Calculated properties

Compound & Symmetry & Method & Result & observed \\
\hline
ordered In0.25Ga0.75N & P-43m & an optimally tuned hybrid with spin-orbit coupling & calculated band gap 2.21 eV & In0.25Ga0.75N (alloy, P63mc): band gap = 2.55 eV (film, 105 nm, 295 K, optical transmission) \\
Ca2Ge3O8 & R-3m & r²SCAN & shear modulus 72 GPa; Young's modulus 187 GPa & - \\
ScNb3O6 & P-62m & r2SCANh & calculated least direct gap 2.02 eV; calculated band gap with spin-orbit coupling 1.46 eV; density 5.85 g/cm³; energy above competing phases 21 meV/atom & - \\
RaAg2GeS4 & I222 & r²SCAN & bulk modulus 37 GPa & - \\